Simulation summary

Calculations on half-Heusler TiCoSb [F-43m] (slab: large) with DFT-r2SCAN (remark: −0.17 eV on another face) yield an adsorption energy E_ads of N at the r2SCAN level of -1.21 eV.
Calculations on Bi₆RuO₁₂ [P-1] with DFT-r2SCAN yield a mass per unit volume of 9.02 g/cc, an E_hull (compound itself excluded from the hull) of 25 meV atom⁻¹, a cohesive energy of 4.06 eV per atom and a density of states at the Fermi level of 0.17 per eV per atom.
Calculations on CuNb₃O₈ [P2₁/c] with DFT-r2SCAN yield a mean atomic volume of 11.6 Å³/atom. In the lab, it shows a volume of 11.67 Å³/atom (diffraction).
With DFT-HSE06, we obtain for Sr₂Sc₂O₅ [Ima2] a computed energy band gap of 4.75 eV.
Calculations on N on O's site in PbSi2O5 [P21/c] with r2SCAN, against HSE06's band edges yield an acceptor transition level relative to the valence band maximum of 1.80 eV and an energy depth of the deepest N-related level of 1.80 eV.
With DFT-r2SCAN, we obtain for MoTcO6 [Fm-3m] a computed energy band gap of 0.00 eV.
Calculations on the (1 0 0) surface plane of CaY₃Sb₄S₁₂ [Pm] with DFT-r2SCAN yield a ΔE_ads of undissociated H₂O at the r²SCAN level of -0.83 eV.
With r2SCANh, we obtain for Ag₁₂Hg₅PdGe₆S₂₄ [P1] a computed energy band gap of 1.12 eV.